Computed values

Task: estimate the TM result for trigonal Y2Pt3PdSi2 (P3m1) (fixed Y2Pt3PdGa2 cell).
Answer: DOS within ~0.2 eV of EF 0.449 states/eV per atom

Task: estimate the hybrid DFT (HSE06) result for tetragonal LiHg2BSe4 (I-4) (ε_biax = +3% in the (001) plane, all other strains zero) (remark: without LO-TO splitting).
Answer: highest Γ-point phonon frequency 545 cm⁻¹

Q: What does DFT (r2SCAN) give for rhombohedral Mg2Zn5Se7 (R3m)?
A: The formation energy is -1.0 eV atom⁻¹.

Task: estimate the LAK result for Sc2O2S (P-3m1) (-4.5% uniaxial strain along [0001], other dimensions held).
Answer: theoretical electronic band gap 3.1 eV

Task: estimate the hybrid DFT (HSE06) result for trigonal Li3GdAs2 (P-3m1).
Answer: formation energy -1.1 eV atom⁻¹

Q: What does HISS give for tetragonal AgInSn2 (P4/mmm)?
A: The mean atomic volume is 24 Å^3/atom.

Task: estimate the hybrid DFT (HSE06) result for orthorhombic La2HfN (Immm).
Answer: lowest q = 0 optical phonon frequency ν_opt (minus sign if imaginary) 101.1 cm⁻¹

Task: estimate the PET-OMat-S+D3(BJ) (machine-learned potential) result for rhombohedral ZnIn2GeO6 (R-3).
Answer: mean atomic volume 11 Å^3/atom

Task: estimate the DFT-PBEsol result for ZrRuAl2 (F-43m) (remark: doubtful).
Answer: CBM effective mass 0.29 m0

Task: estimate the MACE-MPA-0 (machine-learned potential) result for trigonal B4NP3 (P3m1).
Answer: arithmetic mean of the Voigt and Reuss shear moduli 94.75 GPa, Young's modulus E in the Hill approximation 238.9 GPa, C11 297.7 GPa, C12 112.8 GPa, C13 71.43 GPa and C33 394.2 GPa

Task: estimate the rVV10 result for TiSn2Se6 (P-31m).
Answer: C33 41.95 GPa, C44 7.79 GPa and νH 0.329

Q: What does BEEF-vdW give for 2H-MoTe2 (P63/mmc) (biaxially strained by -1% in the (0001) plane)?
A: The theoretical electronic band gap is 0.8 eV.
Measurements on unstrained MoTe2 (P63/mmc) find a band gap of 1.0 eV (indirect, bulk).

Task: estimate the DFT (r2SCAN) result for cubic Ba2TlTaO6 (Fm-3m) (uniaxially strained by +1.6% along [001]).
Answer: E(ε) − E(0) 1.979 meV per atom and stress along the uniaxial loading direction (positive for tension) 2.597 GPa

Q: What does DFT-PBEsol give for orthorhombic TaV3Sn4 (Amm2)?
A: The B0 is 112 GPa.

Task: estimate the rVV10 result for monoclinic MgGeO3 (P21/m) (biaxially strained by +2.4% in the (001) plane).
Answer: lowest q = 0 optical phonon frequency ν_opt (minus sign if imaginary) 84.59 cm⁻¹

Q: What does DFT (LDA) give for MgPdZn2 (P4/mmm)?
A: The DOS within ~0.2 eV of EF is 0.292 states/eV per atom and the ⟨vF⟩ is 10.89 10⁵ m/s.

Q: What does SevenNet-l3i5 (machine-learned potential) give for rhombohedral BaInCu2 (R3m)?
A: The formation energy is -0.1 eV atom⁻¹.

Task: estimate the DFT (r2SCAN) result for orthorhombic V3GaN (Cmcm).
Answer: DOS within ~0.4 eV of EF 0.718 states/eV per atom and maximum phonon frequency at Γ (simulation cell) 647.6 cm⁻¹

Q: What does r²SCAN+D3(BJ) give for rhombohedral MgCdZn3Se5 (R3m)?
A: The directionally averaged hole effective mass (harmonic mean) is 0.410 m0.

Q: What does revTPSS give for tetragonal zircon BiVO4 (I41/amd) (-1.6% biaxial strain in the (001) plane)?
A: The mean atomic volume is 14 Å^3/atom.
In the lab, unstrained BiVO4 (I41/amd) shows a volume of 14.63 Å³/atom (diffraction).

Q: What does DFT (r2SCAN) give for monoclinic AlIn3PAsSb2 (Cm)?
A: The formation energy is -0.3 eV atom⁻¹.

Q: What does optB88-vdW give for tetragonal TaRh2Al3 (P4/mmm)?
A: The mean atomic volume is 15 Å^3/atom.

Task: estimate the rVV10 result for hexagonal BCl3 (P63/m).
Answer: mean atomic volume 25 Å^3/atom
In experiments on it, the volume is 26.21 Å³/atom (diffraction).

Task: estimate the DFT (r2SCAN) result for tetragonal Zr3Cu2 (I4/mmm) (P = 4 GPa).
Answer: a-axis length 3.232 angstrom, c 17.09 angstrom, theoretical density 7.456 g/cm^3, mean distance to the closest neighbouring atom 2.754 angstrom and average distance from the Zr site to its first coordination shell 3.090 angstrom

Task: estimate the DFT-PBEsol result for KNaAl2Po3Te (C2).
Answer: longitudinal sound velocity vl (polycrystalline) 2.560 km/s, transverse sound velocity vt of the polycrystalline aggregate 1.441 km/s and ΘD (elastic) 151.4 K

Task: estimate the SevenNet-0 (machine-learned potential) result for MnCo3B2 (Fmm2).
Answer: maximum phonon frequency at Γ (simulation cell) 532.6 cm⁻¹

Q: What does MACE-MPA-0 (machine-learned potential) give for orthorhombic TiAlMoNi (Cmm2) (remark: doubtful: the cell and its end members may not have kept one structure)?
A: The enthalpy of mixing ΔH_mix from the P4/mmm end members Ti2MoNi and Al2MoNi is -9.504 meV per atom.

Q: What does hybrid DFT (HSE06) give for LuSc2N (R-3m)?
A: The lowest q = 0 optical phonon frequency ν_opt (minus sign if imaginary) is 48.67 cm⁻¹.

Q: What does DFT (r2SCAN) give for Ni2SiO4 spinel (biaxially strained by -0.8% in the (110) plane)?
A: The mean atomic volume is 9 Å^3/atom.
As measured, unstrained Ni2SiO4 (Fd-3m) has a volume of 9.30 Å³/atom (296 K, diffraction).

Q: What does PET-OMAD-S (machine-learned potential) give for orthorhombic PbGeSi2O8 (Immm)?
A: The arithmetic mean of the Voigt and Reuss shear moduli is 108.8 GPa, the Young's modulus E in the Hill approximation is 281.0 GPa, the νH is 0.292, the longitudinal sound velocity vl (polycrystalline) is 7.490 km/s, the transverse sound velocity vt of the polycrystalline aggregate is 4.061 km/s and the ΘD (elastic) is 631.8 K.

Task: estimate the DFT-PBEsol result for full-Heusler LuPd2Sn.
Answer: DOS within ~0.2 eV of EF 0.437 states/eV per atom, ⟨vF⟩ 5.726 10⁵ m/s, intraband plasma frequency ωp (isotropic average) 4.740 eV and directionally averaged resistivity–mean free path product 13.84 10⁻¹⁶ Ω m²

Task: estimate the DD-RSH-CAM result for orthorhombic ordered Sc0.5Al0.5N (Pmmn).
Answer: theoretical electronic band gap 2.2 eV